Calculated properties

tetragonal YMg2Si2 in P4/mmm, tetragonal (-1.6% biaxial strain parallel to (001)) was studied in r2SCAN (remark: without LO-TO splitting), where its ω_max(Γ) equals 487 cm⁻¹.
ZrIn3 in I4/mmm (+2.4% biaxial strain in the (001) plane, other dimensions held) was studied in r2SCAN (remark: without LO-TO splitting), where its ω_max(Γ) equals 162 cm⁻¹.
SnCd5S2Te4 in Cm (on the lattice of SnGe5S2Te4) was studied in r2SCAN (remark: without LO-TO splitting), where its ω_max(Γ) equals 222 cm⁻¹.
trigonal Au3FrS2 in P-3m1, trigonal was studied in PET-MAD-S 1.6 (machine-learned potential) (remark: without LO-TO splitting), where its ω_max(Γ) equals 331 cm⁻¹.
tetragonal SnHfSi2O8 in I-4m2, tetragonal was studied in r2SCAN (remark: without LO-TO splitting), where its ω_max(Γ) equals 1018 cm⁻¹.
Pb2SeS in C2/m was studied in PET-OMat-S (machine-learned potential) (remark: without LO-TO splitting), where its ω_max(Γ) equals 193 cm⁻¹.
Within r2SCAN, monoclinic La2MgSiO6 in C2/m, monoclinic (remark: without LO-TO splitting) is found to have an ω_max(Γ) of 772 cm⁻¹.
cubic MoVNb2 in Fm-3m, cubic was studied in BLYP (remark: without LO-TO splitting), where its ω_max(Γ) equals 228 cm⁻¹.
monoclinic Pt2HfS2Se4 in C2/m, monoclinic was studied in rVV10 (remark: without LO-TO splitting), where its ω_max(Γ) equals 304 cm⁻¹.
Within PBEsol, hexagonal Pt5W in P-62m, hexagonal (at 4.5 GPa) (remark: without LO-TO splitting) is found to have an ω_max(Γ) of 195 cm⁻¹.
tetragonal GaMnGe in P4/nmm, tetragonal (sheared by +0.75% between the [110] and [001] axes) was studied in PET-OMat-S (machine-learned potential) (remark: without LO-TO splitting), where its ω_max(Γ) equals 261 cm⁻¹.
Within SevenNet-l3i5 (machine-learned potential), tetragonal BiLa2O2 in I4/mmm, tetragonal (remark: without LO-TO splitting) is found to have an ω_max(Γ) of 408 cm⁻¹.
Fe9Ge in C2/m was studied in r2SCAN (remark: without LO-TO splitting), where its ω_max(Γ) equals 319 cm⁻¹.
tetragonal Pt2Si (+2% [001] uniaxial strain) was studied in PBEsol (remark: without LO-TO splitting), where its ω_max(Γ) equals 336 cm⁻¹.
Within HSE06, rhombohedral ReV3Ta2 in R-3m, rhombohedral (remark: without LO-TO splitting) is found to have an ω_max(Γ) of 429 cm⁻¹.
rhombohedral HgCd4STe4 in R3m, rhombohedral was studied in Stillinger-Weber (force field) (remark: without LO-TO splitting), where its ω_max(Γ) equals 331 cm⁻¹.
monoclinic Pd4HfLu3 in Cm, monoclinic was studied in PET-OMat-S (machine-learned potential) (remark: without LO-TO splitting), where its ω_max(Γ) equals 154 cm⁻¹.
Be4CdS5 in I-4m2 was studied in r2SCAN (remark: without LO-TO splitting), where its ω_max(Γ) equals 639 cm⁻¹.
Within PET-OMat-S+D3(BJ) (machine-learned potential), tetragonal CdAg2O4 in I41/a, tetragonal (remark: without LO-TO splitting) is found to have an ω_max(Γ) of 594 cm⁻¹.
rutile MgF2 was studied in PBEsol (remark: without LO-TO splitting), where its ω_max(Γ) equals 507 cm⁻¹. Experiment gives it a highest zone-centre phonon of 511.2 cm⁻¹ (rutile, single crystal, 300 K, Raman spectroscopy).
cubic SnInAs in F-43m, cubic was studied in HSE06 (remark: doubtful; without LO-TO splitting), where its ω_max(Γ) equals 82 cm⁻¹.
monoclinic TiSrF5 in C2/c, monoclinic (at 6 GPa) was studied in HSE06 (remark: without LO-TO splitting), where its ω_max(Γ) equals 605 cm⁻¹.
BaRu2P2 in I4/mmm was studied in r2SCAN (remark: without LO-TO splitting), where its ω_max(Γ) equals 382 cm⁻¹.
Within HSE06, orthorhombic InLa in Cmcm, orthorhombic (remark: without LO-TO splitting) is found to have an ω_max(Γ) of 147 cm⁻¹.